First-principles data

[r2SCAN] Cd5SSe4 (Immm), (100) surface plane, t_film = 7.9 Å: theoretical Eg = 0.5 eV
[LC-ωPBE] CsRbCdSnTe4 (I222): theoretical Eg = 6.1 eV
[optB88-vdW] nickel monosilicide, film, in (001) orientation,, ca. 11 Å thick, outermost nickel exchanged for iridium: theoretical Eg = 0.0 eV
[optB88-vdW] MgSc2Br6 (magnesium scandium bromide) (C2/m), freestanding sheet, 3 ML: theoretical Eg = 0.0 eV
[HISS] TiMoAlC (P63mc): theoretical Eg = 0.0 eV
[PBEsol] LaAl3O6 (lanthanum aluminum oxide) (C2/c), (001) surface plane, t_film = 10.9 Å: theoretical Eg = 3.5 eV
[HSE06] Sc2VFeO6 (P21/c) (remark: doubtful): theoretical Eg = 1.8 eV
[HSE06] MgHfZrAg (P4mm), (110) surface, 11.1 Å film: theoretical Eg = 0.0 eV
[HSE06] Co5Pd intermetallic (P-3m1), (11-20) surface plane, t_film = 7.6 Å: theoretical Eg = 0.0 eV
[r2SCAN] gallium tantalate (I41md), (100) surface plane, t_film = 9.8 Å: theoretical Eg = 2.3 eV; vs observed: bulk GaTaO4 (P2/c): band gap = 4.61 eV (powder, diffuse reflectance)
[HSE12s+SOC] HfTaB4 (hafnium tantalum boride) (P6/mmm): theoretical Eg = 0.0 eV
[HSE06] NiOsAl4B4 (P4/m): theoretical Eg = 0.0 eV
[HSEsol] AlSiCN (P3m1), (11-20) surface plane, t_film = 6.2 Å: theoretical Eg = 3.0 eV
[r2SCAN] BaGaGe (barium gallium germanide) (P-6m2): theoretical Eg = 0.0 eV
[LDA] Ca2Sn2AsP, (110) film, about 12 Å thick, with Ba for the outermost Ca: theoretical Eg = 0.0 eV
[OFR2] Ta4HfB6 (tantalum hafnium boride) (P2/m): theoretical Eg = 0.0 eV
[HISS] BaScAuSe3 (barium scandium gold selenide) (P21/m), (010) surface plane, t_film = 4.1 Å: theoretical Eg = 2.9 eV
[HSE06] SrNiCu2 intermetallic (R-3m): theoretical Eg = 0.0 eV
[HSEsol] Cu2GeS2Te (Imm2), (100) surface plane, t_film = 5.9 Å: theoretical Eg = 0.0 eV
[PBEsol] Ni2SnSb (nickel tin antimonide) (P-6m2), (11-20) surface plane, t_film = 3.9 Å: theoretical Eg = 0.0 eV
[HSE06] Ca2Ga3Al intermetallic, film, in (010) orientation,, approximately 9 Å thick, indexed in the ordered unit cell, with In on the outermost Al sites: theoretical Eg = 0.0 eV
[HSE06] Al4BN4P (Cm): theoretical Eg = 0.0 eV
[HSE06] ScRhAs (P-62m), (10-10) surface, 11.4 Å film: theoretical Eg = 0.0 eV
[rev-vdW-DF2] TaNbCSe2 (P3m1), freestanding sheet, 2 ML: theoretical Eg = 0.0 eV
[HSE06] Fe5Pt3PdNi intermetallic (P4mm): theoretical Eg = 0.0 eV
[HSE06] NbNiGe (niobium nickel germanide) (I4/mmm): theoretical Eg = 0.0 eV
[HSE06] MgAg2Cu intermetallic, film, in (100) orientation,, film thickness ca. 10 Å, Miller indices {110} in the underlying tetragonal lattice, Au substitution at the outermost Ag positions: theoretical Eg = 0.0 eV
[rev-vdW-DF2] Ta2WCu intermetallic, film, in (110) orientation,, ca. 9 Å thick: theoretical Eg = 0.0 eV
[LDA] Sc4Co2Au intermetallic, film, in (0001) orientation,, ~14 Å thick, indexed on the ordered crystal's axes: theoretical Eg = 0.0 eV
[HSE03] ZrPdAg intermetallic (P63/mmc), (11-20) surface plane, t_film = 4.7 Å: theoretical Eg = 0.0 eV
[HSE06+D3(BJ)] Ga4Al2In2TeSe3S4 (Cm): theoretical Eg = 1.6 eV
[PBEsol] Mg3TaPd4 intermetallic (P4/mmm), (110) surface plane, t_film = 6.2 Å: theoretical Eg = 0.0 eV